Calculated properties

NbTi5C6 (space group P-3m1) / GGA-PBEsol (remark: without LO-TO splitting) / top zone-centre optical mode: 726 1/cm
Zn2SSe (space group P3m1) / GGA-PBEsol (remark: without LO-TO splitting) / top zone-centre optical mode: 302 1/cm
rhombohedral Cd3Hg4Se2Te5 (space group #160), using the Hg4Zn3Se2Te5 cell parameters / PET-OMat-S (machine-learned potential) (remark: without LO-TO splitting) / top zone-centre optical mode: 190 1/cm
cubic hafnium disulfide (space group #227) / PET-OMAD-S (machine-learned potential) (remark: without LO-TO splitting) / top zone-centre optical mode: 326 1/cm; vs expt.: HfS2 (1T, P-3m1): highest zone-centre phonon = 337.4 cm⁻¹ (single crystal, 300 K, Raman scattering)
tetragonal Zr3PdZn2 intermetallic (space group #123) / MACE-MPA-0 (machine-learned potential) (remark: without LO-TO splitting) / top zone-centre optical mode: 167 1/cm
trigonal BaSrZn2SiAl (space group #156) / PET-MAD-S 1.6 (machine-learned potential) (remark: without LO-TO splitting) / top zone-centre optical mode: 254 1/cm
trigonal In3N2As (space group #156) / r²SCAN (remark: without LO-TO splitting) / top zone-centre optical mode: 539 1/cm
tetragonal Bi2Na2O2SSe (space group #99), under uniaxial strain of +1.5% in the [001] direction / r²SCAN (remark: without LO-TO splitting) / top zone-centre optical mode: 450 1/cm
La2InSi (space group Fm-3m) / GGA-PBEsol (remark: without LO-TO splitting) / top zone-centre optical mode: 180 1/cm
wurtzite boron arsenide, at a pressure of 4 GPa / GGA-PBEsol (remark: without LO-TO splitting) / top zone-centre optical mode: 724 1/cm; vs expt.: BAs (zinc blende, F-43m) at ambient pressure: highest zone-centre phonon = 698 cm⁻¹ (single crystal, 294 K, Raman spectroscopy)
hexagonal aluminum diboride (space group #191), under uniaxial strain of -1% in the [0001] direction / HSE (remark: without LO-TO splitting) / top zone-centre optical mode: 1014 1/cm; vs expt.: unstrained AlB2 (hexagonal AlB2-type, P6/mmm): highest zone-centre phonon = 980 cm⁻¹ (Raman scattering)
inverse Heusler SnRuMn2, (111) biaxial strain, ε = -0.5% / SevenNet-l3i5 (machine-learned potential) (remark: without LO-TO splitting) / top zone-centre optical mode: 213 1/cm
monoclinic PNO2Cl6 (space group #12) / rVV10 (remark: without LO-TO splitting) / top zone-centre optical mode: 2248 1/cm
Sc2C (space group R-3m) / GGA-PBEsol (remark: without LO-TO splitting) / top zone-centre optical mode: 473 1/cm
monoclinic Zn3PbSe2Te2 (space group #6) / r²SCAN (remark: without LO-TO splitting) / top zone-centre optical mode: 222 1/cm
CsRbK4Te2H2 (space group I4/mmm) / r2SCAN+D3(BJ)-ATM (remark: without LO-TO splitting) / top zone-centre optical mode: 908 1/cm